ordered Cd0.75Zn0.25Se0.625Te0.375 in P3m1, #156 by hybrid DFT (HSE06) → atomic volume 30 A^3/atom
arsenic triselenide (As2Se3) in P-3m1, #164 by PBEsol+D3(BJ) → elastic stiffness coefficient c33 87.07 GPa, elastic stiffness coefficient c44 19.19 GPa, VRH Poisson's ratio 0.301; vs experiment: As2Se3 (amorphous): Poisson's ratio 0.29
K2PbZn2S4 in C2/m, #12 by SevenNet-l3i5 (machine-learned potential) (remark: without LO-TO splitting) → highest phonon wavenumber at q = 0 (without LO–TO splitting) 298 cm⁻¹
MgLaNi4 in F-43m, #216, +3% (001) biaxial strain by DFT (PBEsol) → atomic volume 15 A^3/atom
BaSrHgGe in P-43m, #215 by DFT (LDA) → calculated energy gap 0.0 eV
chromium dinitride (CrN2) in P63/mmc, #194 by B3LYP → atomic volume 8 A^3/atom
ZrCr2Ge2 in I4/mmm, at 7.5 GPa by DFT (PBEsol) → density of states within about 0.2 eV of the Fermi energy 0.726 states/eV per atom, highest spin magnetic moment among all atomic sites 1.369 μ_B
CoFe in Pnma, #62 by DFT (r2SCAN) → atomic volume 12 A^3/atom; vs experiment: CoFe (Pm-3m): volume 11.66 Å³/atom (diffraction)